Calculated properties

Ca2ScOsO6 (P21/c), (010) surface, 5.6 Å film
functional: DFT-HSE06
remark: not the ground state
surface formation energy: 1.4 J/m^2

(110)-oriented N4Ti3V2 surface (C2/m), 11.1 Å slab
functional: DFT-HSE06
WF: 3.8 eV

BaLaMn2S5 (P4/mmm), neutral S-on-Mn antisite, 36-atom cell
functional: DFT-r2SCAN
remark: not the ground state
D(E) averaged from about 0.4 eV below to about 0.4 eV above EF: 0.232 states/eV per atom
spin polarization P close to the Fermi level: 72.95 %
net spin magnetic moment per cell: 27.02 Bohr magnetons
largest atomic spin magnetic moment: 4.000 Bohr magnetons

ilmenite-type GeMgO3, gold at the germanium position, 1/14 substitution
functional: DD-RSH-CAM
remark: doubtful
calculated largest energy gap near the Fermi level: 4.453 eV
observed: undoped GeMgO3 (Pbca): optical gap = 5.68 eV (polycrystal, 295 K, diffuse reflectance)